First-principles data

With DFT-PBE, we obtain for Sr2AgO4 (I4/mmm) an average volume per atom of 15 A^3/atom. With DFT-PBE, we obtain for TaVMoC3 (P3m1) an average volume per atom of 10 A^3/atom. Calculations on NbFeSb (F-43m) with DFT-PBE yield an E_form of -0.3 eV per atom. Calculations on GaSiTaO6 (P42nm) (under 7.5 GPa) with TPSS yield an effective mass of electrons of 0.87 m0. Calculations on RbSrBr2I (P4/mmm) with MS2 (remark: doubtful) yield a directionally averaged hole effective mass (harmonic mean) of 1.664 m0. With DFT-PBEsol, we obtain for Mn2Ni4InGa (R-3m) (-3.6% strain along [1-100], no Poisson relaxation) a magnetic moment per atom of 1.0 μ_B/atom. Experimentally, unstrained Mn2Ni4InGa (alloy, Fm-3m) has a saturation moment per atom of 1.034 μB (6 K, SQUID magnetometry). With DFT-PBE, we obtain for Sc4Ga3PN8 (Pm) a density ρ of 4.328 g/cm³, a mean distance to the closest neighbouring atom of 1.941 Å, a cell length a of 5.907 Å, a unit cell dimension b of 3.393 Å, a cell parameter along the c axis of 10.19 Å and a cell angle beta (conventional cell) of 90.59 °. With DFT (LDA), we obtain for an atomically thin sheet of arsenic (As) (ε_biax = -2% in plane) (remark: doubtful) an E_strained − E_unstrained of 8.810 meV atom⁻¹. Calculations on PtCrO2 (C2/m) (-1.5% uniaxial strain along [001]) with DFT-PBE yield an average volume per atom of 11 A^3/atom. With DFT-PBE, we obtain for Ta2NbVO10 (Pm) (+0.75% [001] uniaxial strain) a cell length a of 3.950 Å, a unit cell dimension b of 3.791 Å, a cell parameter along the c axis of 12.89 Å, a density ρ of 5.730 g/cm³, a mean distance to the closest neighbouring atom of 1.846 Å and a minimum first-shell distance around Ta of 1.862 Å. With DFT-PBEsol, we obtain for ZrNb2MoN4 (P-3m1) (-1% isotropic strain within the (11-20) plane) an E_strained − E_unstrained of 4.208 meV atom⁻¹ and a mean in-plane stress (negative in compression) of -6.080 GPa. Calculations on SrMnV2O8 (P21/m) with PBE+U yield an E_form of -2.3 eV per atom.